Benchmark for γ-CoV2O6

Volume
- calculated, r²SCAN+U: 11.06 Å³/atom
- calculated, PBE+U: 11.55 Å³/atom
- calculated, DFT-HSE06: 11.24 Å³/atom
- lab: 11.04 Å³/atom (diffraction)

Net moment
- calculated, DFT-r2SCAN: 0.111 μB/atom
- calculated, PBE+U: 0.111 μB/atom
- calculated, r²SCAN+U: 0.333 μB/atom
- lab: 0.3556 μB (saturation moment per atom, single crystal, in a saturating field, magnetisation)
- lab: 0.3222 μB (saturation moment per atom, powder, in a saturating field, 2 K, magnetisation isotherm)